Comparing methods with experiment: formation energy

LiHg3 (P63/mmc)
- calculated, r2SCAN+rVV10: -0.213 eV/atom
- calculated, MACE-MPA-0 (machine-learned potential): -0.191 eV/atom
- calculated, GGA-PBEsol: -0.266 eV/atom
- calculated, PET-OMAD-S (machine-learned potential): -0.269 eV/atom
- calculated, GGA-PBE: -0.211 eV/atom
- calculated, r²SCAN: -0.204 eV/atom
- calculated, SevenNet-0 (machine-learned potential): -0.188 eV/atom
- expt.: -110 kJ/mol, or -0.29 eV per atom (formation enthalpy, give or take 0.022, at 291 K)
- expt.: -113 kJ/mol, or -0.2928 eV/atom (formation enthalpy)
- expt.: -26.8 kcal/mol, or -0.291 eV/atom (formation enthalpy)
- expt.: -112.1 kJ/mol, or -0.2905 eV/atom (formation enthalpy, 291 K, thermochemical data quoted from Bichowsky and Rossini)

D8m Mo5Si3
- calculated, GGA-PBE: -0.398 eV/atom
- calculated, PBE0: -0.412 eV/atom
- calculated, r2SCAN+rVV10: -0.411 eV/atom
- calculated, HSE: -0.411 eV/atom
- calculated, GGA-PBEsol: -0.458 eV/atom
- calculated, DFT-LDA: -0.452 eV/atom
- calculated, LAK: -0.37 eV/atom
- calculated, MACE-MPA-0 (a learned potential that was trained on PBE), at its own relaxed structure and not DFT's: -0.417 eV/atom
- expt.: -74 kcal/mol, or -0.401 eV/atom (formation enthalpy, 298 K)
- expt.: -314.4 kJ/mol, or -0.4073 eV/atom (formation enthalpy, 298 K, combustion calorimetry)
- expt.: -309.6 kJ/mol, or -0.4011 eV/atom (formation enthalpy, 298 K, Knudsen effusion)
- expt.: -309.8 kJ/mol, or -0.4014 eV/atom (formation enthalpy, tetragonal)

Ag2SO4 (Fddd)
- calculated, r2SCAN+rVV10: -1.013 eV/atom
- calculated, DFT-LDA: -1.057 eV/atom
- expt.: -716 kJ/mol, or -1.06 eV/atom (formation enthalpy, 298.15 K, evaluated thermochemical table)
- expt.: -170.5 kcal/mol, or -1.056 eV/atom (formation enthalpy, 298 K)
- expt.: -170.5 kcal/mol, or -1.0562 eV/atom (formation enthalpy, II, 298 K)

FeSe (P4/nmm)
- calculated, r²SCAN: -0.411 eV/atom
- expt.: -75.3 kJ/mol, or -0.39 eV/atom (formation enthalpy, 298 K)
- expt.: -69 kJ/mol, or -0.358 eV/atom (formation enthalpy, 298 K)